crystal	space group	system	theory	remark	result	expt.
tetragonal silver(II) oxide	-	neutral O-site vacancy, 32-atom cell, Ag-rich	DFT-PBE	doubtful: it includes the strain energy of another functional's geometry	formation enthalpy 0.54 eV	-
silicon carbide (SiC)	Cm, monoclinic	-	PET-OMAD-S (machine-learned potential)	-	V/N 11.0 Å³ per atom	SiC (R3m): volume = 10.33 Å³/atom (diffraction)
vanadium tetrafluoride (VF4)	P2_1/c, monoclinic	2D sheet, 2 layers	r2SCAN+D3(BJ)	-	E_vac − E_VBM 8.30 eV	-
scandium aluminate (ScAlO3)	R3c, rhombohedral	(11-20) surface plane, 7.7 Å film	SevenNet-l3i5 (machine-learned potential)	-	surface formation energy 1.43 J/m²	-
tin disulfide (SnS2)	Fd-3m, cubic	(001) surface plane, 7.9 Å film	HSE06@PBE	-	computed electronic band gap 1.93 eV	bulk SnS2 (CdI2 type, P-3m1): band gap = 2.21 eV (single crystal, 300 K, indirect, allowed transitions, optical absorption)
quaternary Heusler RuFeCoSi(110)	-	4.0 Å film	DFT (LDA)	-	average nearest-neighbour interatomic distance 2.369 Å; separation of the film's two opposite outermost atomic planes 2.075 Å; minimum nearest-neighbour distance 2.359 Å	-
Ca2AuN	P21/m	neutral O interstitial, 32-atom cell, from the pure elements	vdW-DF-C09	doubtful: it includes the strain energy of another functional's geometry	formation enthalpy -3.39 eV	-
hafnium zirconium carbide HfZrC	Pmn2_1, orthorhombic	-	DFT (LDA)	without LO-TO splitting	highest Γ-point phonon frequency 629 cm-1	-
Sc3In	Pm-3m	-	PET-MAD-S 1.6 (machine-learned potential)	-	V/N 23.2 Å³ per atom	Sc3In (P63/mmc): volume = 23.13 Å³/atom (diffraction)
beryllium telluride (BeTe)	F-43m, cubic	(110) surface plane, 17.8 Å film	DFT-PBE	-	electron affinity 3.62 eV	-
ordered Ge0.25Si0.75	P2_1/m, monoclinic	neutral interstitial H, 32-atom cell, Ge-rich	MACE-MPA-0 (machine-learned potential)	-	formation enthalpy 1.00 eV	-
NiAs-type CrSb	P63/mmc	(11-20) surface, 8.0 Å film	DFT (LDA)	-	surface formation energy 1.46 J/m²	-
Li2AgCd	F-43m	-	DFT-PBEsol	-	bulk elastic modulus 49 GPa	-
VFe2Al	Fm-3m	Zn substituting for Fe, 1 in 16	PW91	doubtful: it includes the strain energy of another functional's geometry	ΔE_sub 1.46 eV	-
GaAl3B2As4P2	Cm	-	PET-OMat-S (machine-learned potential)	-	formation enthalpy -0.21 eV atom⁻¹	-
lithium niobium sulfide Li3NbS4	P-43m, cubic	substitutional As impurity at the S site, 1 in 16	DFT-PBEsol	-	net spin magnetisation per cell 0.999 μB; maximum spin magnetic moment on a single atom 0.290 μB	-